Compound  Space group  Case  Theory  Remark  Result  measured
Ti4MoWAl6  C2/m  -  r²SCAN+D3(BJ)  -  volume per atom 15.3 Å³/atom  -
Sc3Ga  Pm-3m  -  HSE06 hybrid DFT  -  density of states within about 0.2 eV of the Fermi energy 1.261 states/eV per atom; Fermi velocity averaged over the Fermi surface 2.915 10⁵ m/s; shear modulus (VRH average) 33.68 GPa; aggregate Young's modulus Y (VRH) 86.48 GPa; elastic stiffness c11 99.81 GPa; elastic stiffness c12 50.05 GPa  -
Sc2AlN3  C2/m  -  r2SCAN meta-GGA  without LO-TO splitting  maximum zone-center phonon frequency (no LO-TO splitting) 765 cm^-1  -
TiPdAu  I4mm  (110)-plane biaxial strain: -1.5%  r2SCAN meta-GGA  -  ε_⊥ (normal to the (110) plane) 0.992 %  -
ZrSn2S4Se2  P3m1  -  HSE06+D3(BJ)  -  calculated E_g^dir 1.860 eV  -
MgSbSe2I  C2/m  -  r2SCAN meta-GGA  -  ε(0) 22.9  -
Ge3Sn3C2  Pmm2  -  HISS  -  calculated energy band gap 0.00 eV  -
Ru2Si3  P-3m1  -  HSEsol  -  volume per atom 13.6 Å³/atom  Ru2Si3 (P-4c2): volume 13.47 Å³/atom (diffraction)
B4N2PAs  P3m1  -  GFN1-xTB (tight binding)  -  Debye temperature from elastic wave velocities 972.9 K  -
Li2Ca4PNSe2  I4/mmm  -  r²SCAN+D3(BJ)-ATM  -  average ε_∞ 6.026; directionally averaged long-wavelength refractive index 2.455  -
Cs2ZrCl6  P-3m1  +1.5% uniaxial strain along [1-100], other dimensions held  HSE12+SOC  -  wavenumber of the lowest-lying optical phonon at the Brillouin zone centre (negative if imaginary) 34.07 cm^-1  -
TiAl3-type TaPd3  -  (001) in-plane biaxial strain of +3%, no out-of-plane cell relaxation  r2SCAN meta-GGA  -  average distance from each atom to its closest neighbor 2.833 Å; shortest Pd–neighbor distance in the first coordination shell 2.833 Å; maximum distance from Pd to its first-shell neighbors 2.837 Å  -
HgF2  Fm-3m  -  DSH  -  calculated energy band gap 4.67 eV  -
SrYNO  P4/mmm  -  GGA-PBEsol  -  wavenumber of the lowest-lying optical phonon at the Brillouin zone centre (negative if imaginary) -185.9 cm^-1  -
Sc3CuAl2  P4/mmm  -  r2SCAN meta-GGA  -  E_form -0.43 eV atom⁻¹  -
MgCdSTe  R3m  (0001) in-plane biaxial strain of +2%, no out-of-plane cell relaxation  HSE06 hybrid DFT  -  calculated E_g^dir 1.623 eV  -
SrGeTeO6  P312  -  AFQMC  -  E_coh 4.724 eV atom⁻¹  -
Ba2InO3Br  P4/nmm  (001)-plane biaxial strain: +1%  r2SCAN meta-GGA  -  calculated E_g^dir 2.895 eV  -
Hf4SnPbAs6  I-42m  (100)-plane biaxial strain: +0.8%  HSE06 hybrid DFT  -  volume per atom 20.6 Å³/atom  -
CdZn2S3  P3m1  -  GLLB-SC  -  average electron effective mass 0.19 mₑ  -
TiCuGaAl  Pmmm  in the unit cell of HfCuGaAl  PBEsol+DMFT  -  maximum long-time d-shell magnetic moment in the paramagnetic phase 0.204 μ_B; largest instantaneous d-shell magnetic moment 1.666 μ_B; quasiparticle mass enhancement 1.168  -
SnPb3  P-4m2  -  HSE06 hybrid DFT  -  density of states within about 0.4 eV of the Fermi energy 0.179 states/eV per atom; maximum zone-centre vibrational frequency of the computational cell 141.1 cm^-1; ΔH_mix from the Fd-3m end members Sn and Pb 23.38 meV per atom  -
Ta3Li2  I4/mmm  in the unit cell of Ta3Cu2  LDA (VWN)  -  density of states within about 0.2 eV of the Fermi energy 0.640 states/eV per atom  -
ScInGa2N4  R-3m  (0001)-plane biaxial strain: +1.2%  r2SCAN meta-GGA  -  volume per atom 10.9 Å³/atom  -